According to PET-MAD-S 1.6 (machine-learned potential), 1T-PdTe2 (at 6 GPa) (remark: without LO-TO splitting) has a highest Γ-point phonon frequency of 191 cm⁻¹.

According to PBE, corundum (Al2O3) (biaxially strained by -3.6% in the (0001) plane) (remark: without LO-TO splitting) has a highest Γ-point phonon frequency of 775 cm⁻¹. In the lab, unstrained Al2O3 (corundum, R-3c) shows a highest zone-centre phonon of 751 cm⁻¹ (ceramic, Raman backscattering).

According to PBEsol, MgZn2S2Se (P3m1) (remark: without LO-TO splitting) has a highest Γ-point phonon frequency of 356 cm⁻¹.

At the PBE level, Mg2ZrTiO6 (P4/mmm) (remark: without LO-TO splitting) shows a highest Γ-point phonon frequency of 872 cm⁻¹.

At the MACE-MPA-0 (machine-learned potential) level, ZrSiO4 (Cmmm) (at 12 GPa) (remark: without LO-TO splitting) shows a highest Γ-point phonon frequency of 862 cm⁻¹. In experiments on ZrSiO4 (zircon, tetragonal, I41/amd) at ambient pressure, the highest zone-centre phonon is 1008 cm⁻¹ (Raman spectroscopy).

At the PET-OMAD-S (machine-learned potential) level, orthorhombic MgCdGe2O6 (Pmn2_1) (remark: without LO-TO splitting) shows a highest Γ-point phonon frequency of 723 cm⁻¹.

At the PBEsol level, rock-salt ZnO (Fm-3m) (-0.8% biaxial strain in the (001) plane) (remark: without LO-TO splitting) shows a highest Γ-point phonon frequency of 264 cm⁻¹. Experiment gives unstrained ZnO (P63mc) a highest zone-centre phonon of 551.7 cm⁻¹ (single crystal, 10 K, inelastic neutron scattering).

At the PBEsol level, B2 YZn (Pm-3m) (remark: without LO-TO splitting) shows a highest Γ-point phonon frequency of 149 cm⁻¹.

According to PBEsol, zinc-blende SiGe (biaxially strained by -0.8% in the (001) plane) (remark: without LO-TO splitting) has a highest Γ-point phonon frequency of 411 cm⁻¹. Experiment gives Si0.5Ge0.5 (diamond-type random alloy, Fd-3m) a highest zone-centre phonon of 490 cm⁻¹ (film, 300 K, Raman scattering).

At the SevenNet-l3i5 (machine-learned potential) level, tetragonal CaZrO3 (P4mm) (remark: without LO-TO splitting) shows a highest Γ-point phonon frequency of 603 cm⁻¹.

At the MACE-MPA-0 (machine-learned potential) level, Sn2PbSi (P21/m) (on the lattice of Sn2GeSi) (remark: without LO-TO splitting) shows a highest Γ-point phonon frequency of 255 cm⁻¹.

According to MACE-MPA-0+D3(BJ) (machine-learned potential), β-H2CdO2 (remark: without LO-TO splitting) has a highest Γ-point phonon frequency of 3712 cm⁻¹. Experimentally, it has a highest zone-centre phonon of 3607 cm⁻¹ (powder, infrared absorption).